{"formula": "Sc3Te2S", "sg": "C2/m", "xc": "r²SCAN+rVV10", "Wulff shape elongation": 1.04, "flatness of the equilibrium crystal habit": 1.07, "percentage of total facet area from the dominant form in the equilibrium morphology [%]": 56, "⟨γ⟩_Wulff [J/m^2]": 0.67, "energy of formation of a 5 nm nanocrystal [eV atom⁻¹]": -1.441, "equilibrium morphology sphericity": 0.84}
{"formula": "IrW7Se16", "sg": "Amm2", "xc": "r²SCAN+rVV10", "ΔEf [eV atom⁻¹]": -0.49}
{"formula": "Ba", "sg": "Im-3m", "xc": "DFT (r2SCAN)", "volume per atom [Å³ per atom]": 65.0, "experimental value": "volume 62.50 Å³/atom (5 K, diffraction)"}
{"formula": "Ag6SiO4(SO4)", "sg": "I41/amd", "case": "interstitial Be", "xc": "the study of a defect (r²SCAN, against HSE06's band edges)", "formation energy of the defect with the Fermi level at mid-gap, under growth conditions that favour it [eV]": 3.81, "energy to form the interstitial from its elemental reservoir at a mid-gap Fermi level [eV]": -1.71}
{"formula": "TlCu3Se2", "sg": "C2/m", "xc": "r²SCANh", "net magnetization [Bohr magnetons per atom]": 0.00}
{"formula": "NiIr8", "sg": "I4/mmm", "xc": "DFT (r2SCAN)", "bulk modulus K [GPa]": 358}
{"formula": "Rb2IrF6", "sg": "P-3m1", "xc": "DFT (r2SCAN)", "volume per atom [Å³ per atom]": 16.2, "experimental value": "volume 16.45 Å³/atom (296 K, diffraction)"}
{"formula": "NaMn6(P3O10)(P2O7)2", "sg": "P21/m", "xc": "r²SCAN+U", "volume per atom [Å³ per atom]": 11.8, "experimental value": "volume 11.73 Å³/atom (293 K, diffraction)"}
{"formula": "In4As3P", "sg": "P-43m", "case": "interstitial K", "xc": "r²SCAN+rVV10", "partial atomic volume of a single added K atom [Å3]": 34.2, "change in total cell magnetisation on addition of one potassium atom [μ_B]": 0.00}
{"formula": "In2AlP3", "sg": "I-4m2", "xc": "r²SCAN+rVV10", "net magnetization [Bohr magnetons per atom]": 0.00}
{"formula": "V5C2", "sg": "C2/c", "case": "(20-1) surface", "xc": "DFT (r2SCAN)", "workfunction [eV]": 4.31}
{"formula": "Ti3Cu4", "sg": "I4/mmm", "case": "(001)-oriented surface", "xc": "DFT (r2SCAN)", "r²SCAN ΔE_ads(F) [eV]": -1.481}